{"formula": "Sr-122", "sg": "I4/mmm, tetragonal", "xc": "RPBE", "lattice parameter along the a axis [Å]": 4.006, "unit-cell edge length c [Å]": 12.413, "expt.": "a = 3.924, c = 12.364 Å (diffraction)"}
{"formula": "barium hydride", "sg": "Pnma, orthorhombic", "xc": "RPBE", "lattice parameter along the a axis [Å]": 6.960, "unit-cell parameter b [Å]": 4.217, "unit-cell edge length c [Å]": 7.955, "expt.": "a = 6.792, b = 4.168, c = 7.858 Å (diffraction, on the paper's own axes)"}
{"formula": "tugarinovite (molybdenum dioxide)", "xc": "PBE+D3", "E_f [eV per atom]": -1.93, "expt.": "formation enthalpy = -588.9 kJ/mol (298 K)"}
{"formula": "EuMnO3", "sg": "Pnma", "xc": "B3LYP", "shear modulus of a randomly oriented polycrystal [GPa]": 70.7, "tensile modulus (isotropic) [GPa]": 181, "ν (polycrystalline)": 0.280, "elastic tensor component C11 [GPa]": 161, "elastic tensor component C12 [GPa]": 121, "elastic tensor component C13 [GPa]": 71.0}
{"formula": "beta-FeB", "sg": "Pnma", "xc": "r²SCAN+D4", "remark": "in its own antiferromagnetic order", "total magnetic moment per atom [μB per atom]": 0.00, "expt.": "saturation moment per atom = 0.56 μB (FeB type, bulk magnetic measurements)"}
{"formula": "europium(II) fluoride", "sg": "Fm3̄m, cubic", "xc": "PBE0", "atomic volume [Å³/atom]": 16.7, "expt.": "volume = 16.23 Å³/atom (diffraction)"}
{"formula": "Ti₃GeC₂ MAX phase", "xc": "DFT (LDA)", "elastic tensor component C33 [GPa]": 365, "elastic tensor component C44 [GPa]": 153, "elastic tensor component C66 [GPa]": 145}
{"formula": "1T-ZrSe2", "sg": "P-3m1", "xc": "r²SCANh", "lattice parameter along the a axis [Å]": 3.811, "unit-cell edge length c [Å]": 6.422, "expt.": "a = 3.79, c = 6.18 Å (CdI2 type)"}